Computed values

compound; symmetry; system; method; cell volume per atom [Å³/atom]; expt.
rock-salt BaTe; Fm-3m; +1.5% biaxial strain in the (110) plane; rev-vdW-DF2; 44.4; unstrained BaTe (Fm-3m): volume 42.62 Å³/atom (diffraction)
Mg2SiGeO6; C2/m; -; DFT-PBEsol; 8.7; -
AuCoS2; R-3m; -; SevenNet-l3i5 (machine-learned potential); 17.3; -
Tl3AsSe3; R3m; -; PET-MAD-S 1.6 (machine-learned potential); 30.5; volume 28.50 Å³/atom (diffraction)